Crystal & Symmetry & System & lab value & Method & Remark & Result \\
\hline
Cs$_{2}$SnSiO$_{4}$ & P-3m1 & - & - & PW91 & - & volume 17.2 Å³/atom \\
NaCaNbBiO$_{6}$ & F-43m & - & - & MACE-MPA-0 (machine-learned potential) & without LO-TO splitting & top optical phonon 799 cm-1 \\
PbAl$_{2}$HfO$_{6}$ & P4/mmm & - & - & HSE06@PBE & - & calculated band gap 3.45 eV \\
TiSnSSe$_{3}$ & - & free-standing 2D crystal, uniaxially strained by +1% along a shortest lattice vector & - & DFT-PBE & - & lowest optical phonon at the zone centre (negative if imaginary) 52.79 cm⁻¹ \\
PbSi$_{4}$C$_{4}$Sn & P3m1 & - & - & DFT (LDA) & - & volume 14.1 Å³/atom \\
pseudobrookite Fe$_{2}$TiO$_{5}$ & - & - & - & DFT-PBEsol & - & net moment 0.00 μB/atom \\
orthorhombic CaCl2 & Pnnm & - & - & DFT-PBEsol & - & shear modulus (Hill average) 12.41 GPa; Young's modulus (Hill average) 31.21 GPa; Poisson's ratio (Hill average) 0.258; longitudinal speed of sound in a polycrystal 4.114 km/s; transverse speed of sound in a polycrystal 2.350 km/s \\
TaNbCN & P-6 & -1% uniaxial strain along [0001] & - & DFT-PBE & - & lattice constant a 5.292 Å; lattice constant c 5.866 Å; density 10.50 g/cm³; mean distance to the nearest neighbour 2.109 Å; shortest distance from C to its first shell of neighbours 2.115 Å; longest distance from C to its first shell of neighbours 2.171 Å \\
2H delafossite CuGaO$_{2}$ & - & - & CuGaO2 (Pna21): optical gap = 1.47 eV (at an unstated temperature, by diffuse reflectance, on a powder) & DFT-PBEsol & - & calculated band gap 0.95 eV \\
SnGeO$_{2}$ & Cm & - & - & HSE06@PBE & - & calculated band gap 2.41 eV \\
W$_{2}$GeSiO$_{8}$ & Cmm2 & - & - & PET-MAD-S 1.6 (machine-learned potential) & - & volume 9.8 Å³/atom \\
SiZrO$_{4}$ & P2$_{1}$/c & 3 GPa & - & revPBE & - & calculated smallest direct gap 2.905 eV \\